DFT results

compound & space group & case & method & remark & highest optical phonon frequency at Γ [cm^-1] & lab value \\
\hline
Pt2CoAl2 & I4/mmm & - & PET-OMat-S (machine-learned potential) & without LO-TO splitting & 372 & - \\
In5MnPt6 & Immm & - & PBEsol & without LO-TO splitting & 210 & - \\
NbFeIr2 & P4/mmm & - & r2SCAN & doubtful; without LO-TO splitting & 223 & - \\
EuNi2Ga & P6_3/mmc & - & PBEsol & without LO-TO splitting & 268 & - \\
In2Al4N5Sb & P3m1 & - & PET-OMAD-S (machine-learned potential) & without LO-TO splitting & 804 & - \\
Te-I & - & - & HSE06 & doubtful: it relaxed to a cell whose proportions differ from the given one's by over 8%; without LO-TO splitting & 158 & highest zone-centre phonon 141 cm⁻¹ (Raman at room temperature) \\
β-KrF2 & P4_2/mnm & - & PET-OMat-S+D3(BJ) (machine-learned potential) & doubtful: it relaxed to a cell whose proportions differ from the given one's by over 8%; without LO-TO splitting & 553 & - \\
ReW3O12 & Im-3m & - & PET-OMat-S (machine-learned potential) & without LO-TO splitting & 941 & - \\
Zr3TiSe & Pm-3m & - & MACE-MPA-0 (machine-learned potential) & without LO-TO splitting & 353 & - \\
LiNbRhAl & F-43m & - & MACE-MPA-0 (machine-learned potential) & without LO-TO splitting & 447 & - \\
Cu2HgSiSeTe3 & Cm & - & SevenNet-0 (machine-learned potential) & without LO-TO splitting & 353 & - \\
VCrP8 & C2 & - & PET-OMat-S (machine-learned potential) & without LO-TO splitting & 482 & - \\
Ti3Fe2Ag & P4/mmm & - & PBEsol & without LO-TO splitting & 334 & - \\
AgCd2AlS4 & I-42m & - & PET-MAD-S 1.6+D3(BJ) (machine-learned potential) & without LO-TO splitting & 436 & - \\
ScLiO2 & P6_3/mmc & - & MACE-MPA-0 (machine-learned potential) & without LO-TO splitting & 893 & - \\
Zn2CdS3 & Cmc21 & - & SevenNet-0+D3(BJ) (machine-learned potential) & without LO-TO splitting & 304 & - \\
Li2LaRuO6 & Fm-3m & - & MACE-MPA-0 (machine-learned potential) & without LO-TO splitting & 790 & - \\
ZrV2C2 & Immm & - & HSE06 & without LO-TO splitting & 698 & - \\
BiVF6 & Fm-3m & - & PET-OMat-S (machine-learned potential) & without LO-TO splitting & 597 & - \\
montroydite (HgO) & Pnma & -1.5% uniaxial strain along [100] & r²SCAN+D3(BJ) & without LO-TO splitting & 576 & - \\
CoCr2SnO6 & R3 & - & SevenNet-0 (machine-learned potential) & without LO-TO splitting & 607 & - \\
Ta4Ir & I4/m & - & PBEsol & without LO-TO splitting & 201 & - \\
Cs2MgSi & Cmcm & - & PET-OMat-S (machine-learned potential) & without LO-TO splitting & 359 & - \\
Ca2Ir4CdSi3 & P-4m2 & - & SevenNet-l3i5 (machine-learned potential) & without LO-TO splitting & 431 & - \\
MgCdZn4S6 & P3m1 & - & PET-OMAD-S (machine-learned potential) & without LO-TO splitting & 404 & - \\
ordered NiWSi1.5Ge0.5 & P4mm & - & HSE06 & without LO-TO splitting & 337 & - \\
Ti2SbBi & R-3m & - & PET-OMat-S (machine-learned potential) & without LO-TO splitting & 233 & - \\
Hf2BAs & Cmcm & - & PET-OMAD-S (machine-learned potential) & without LO-TO splitting & 473 & - \\
Sc4MnPd2Zn & R-3m & - & PBEsol & without LO-TO splitting & 255 & - \\
NbMoCo8Al2 & P3m1 & - & PBEsol & without LO-TO splitting & 407 & - \\
Hf7W6O30 & P3 & - & r2SCAN & without LO-TO splitting & 977 & - \\
Sr4AgCu3 & Pmm2 & - & MACE-MPA-0 (machine-learned potential) & without LO-TO splitting & 139 & - \\